Simulation summary

We ran HSE06 on the (10-10) face of La2Zn6Ge3 [No. 189] (13.2 Å thick layer) and found that its density of states N(E) averaged over approximately EF ± 0.2 eV is 0.288 states/eV per atom.
We ran r2SCAN+rVV10 on InMnF3 [Ama2] (remark: not the ground state; doubtful: it relaxed to a cell whose proportions differ from the given one's by over 8%) and found that its average volume per atom is 17.2 Å³ per atom.
We ran HSE06 on Ti6ZnBi [No. 187] and found that its density of states N(E) averaged over approximately EF ± 0.4 eV is 0.690 states/eV per atom.
We ran r2SCAN+SOC on BaAg2Ge2 [I4/mmm] and found that its calculated band-gap energy is 0.00 eV.
When the (010) surface of CaIrO4 [P21/c] (7.7 Å film) is calculated with r2SCAN+D3(BJ)-ATM (remark: doubtful: it includes the strain energy of another functional's geometry), the surface energy σ is 0.93 J m-2.
We ran HSEsol on a two-dimensional structure of ordered NiSe0.5S1.5 and found that its E_vac − E_CBM is 5.08 eV.
When BaCaZn [No. 12] is calculated with PET-MAD-S 1.6 (machine-learned potential), the softest optical mode frequency at q = 0 (negative if unstable) is 51.35 1/cm.
When niobium incorporated on the silicon sublattice (Nb_Si) in orthorhombic copper zinc silicon selenide (1/4 substitution) is calculated with HSE06, the calculated widest band gap in the vicinity of the Fermi level is 1.295 eV, the calculated energy of the lowest unoccupied state relative to the highest occupied state is 1.295 eV, the total magnetic moment per cell is 1 Bohr magnetons and the largest atomic spin magnetic moment is 0.721 Bohr magnetons. When undoped Cu2ZnSiSe4 (wurtz-stannite, Pmn21) is measured, the band gap is 2.2 eV (300 K, indirect).
We ran LDA+U on iron incorporated on the vanadium sublattice (Fe_V) in UV2O6 [No. 162] (1/6 substitution) and found that its total magnetic moment per cell is 13.9 Bohr magnetons and its largest atomic spin magnetic moment is 3.414 Bohr magnetons.
We ran r2SCAN on the (001) face of Au5Ag6Zn [No. 71] (6.0 Å thick layer) and found that its calculated band-gap energy is 0.00 eV.
When a thin film exposing the (10-10) face of Mn2AlO6 (approximately 8 Å thick, indexed in the ordered unit cell, with Cr on the outermost Mn sites) is calculated with LDA, the E_vac − E_CBM is 6.81 eV.
We ran MEAM (force field) on the (010) surface of CoPd2 [Immm] (9.2 Å film) and found that its surface energy σ is 1.95 J m-2.
When the neutral aluminum vacancy (V_Al) (next to 10 Al and 4 Cr) in CrAl2 [No. 63] (Cr-rich limit, 48-atom supercell) is calculated with BEEF-vdW (remark: doubtful: it includes the strain energy of another functional's geometry), the E_form is 1.03 eV.
We ran SCAN0 on AlB2As3 [No. 156] and found that its calculated widest band gap in the vicinity of the Fermi level is 1.802 eV and its calculated energy of the lowest unoccupied state relative to the highest occupied state is 1.802 eV.
When Mo4C3 [No. 160] is calculated with LDA, the calculated band-gap energy is 0.00 eV.
When the (100) surface of ZrIrSi [Pnma] (13.0 Å film) is calculated with r2SCAN, the density of states N(E) averaged over approximately EF ± 0.2 eV is 0.607 states/eV per atom.
When the (101) face of rutile tin(IV) oxide [No. 136] (5.3 Å thick layer) is calculated with PBEsol+D3(BJ), the E_vac − E_CBM is 6.26 eV. When SnO2 (P42/mnm) is measured, the electron affinity is 4.8 eV.
When KNaS [No. 62] is calculated with r2SCAN, the unit cell dimension a is 7.784 Å, the b is 4.631 Å and the length of lattice vector c is 8.298 Å. Experiment gives it a = 7.815, b = 4.597, c = 8.329 Å (X-ray diffraction, on the paper's own axes).
We ran HSE06 on the (010) face of Ni7Al3 [No. 12] (5.4 Å thick layer) and found that its density of states N(E) averaged over approximately EF ± 0.2 eV is 0.448 states/eV per atom.
When the (010) face of FrPbSb [No. 12] (9.2 Å thick layer) is calculated with r2SCAN, the surface energy σ is 0.30 J m-2.
When neutral indium on the lanthanum site (In_La) in La3RhIn3Si2 [No. 157] (calculated in a cell of 27 atoms) is calculated with AM05 (remark: doubtful: the average over energy may be far from the value at the Fermi level itself, and can even change the other way), the density of states N(E) averaged over approximately EF ± 0.4 eV is 0.466 states/eV per atom.
When barium incorporated on the lanthanum sublattice (Ba_La) in SrLaRu2Ge2 [No. 99] (1/4 substitution) is calculated with HSEsol, the density of states N(E) averaged over approximately EF ± 0.4 eV is 0.456 states/eV per atom.
We ran PBEsol on lead incorporated on the titanium sublattice (Pb_Ti) (site 2 of 2) in Th2S3-type dititanium trioxide [No. 62] (1/16 substitution) and found that its substitutional energy is 7.80 eV.
We ran PBEsol on ruthenium incorporated on the vanadium sublattice (Ru_V) in zircon lutetium vanadate (1/6 substitution) and found that its total magnetic moment per cell is 1 Bohr magnetons and its largest atomic spin magnetic moment is 0.470 Bohr magnetons.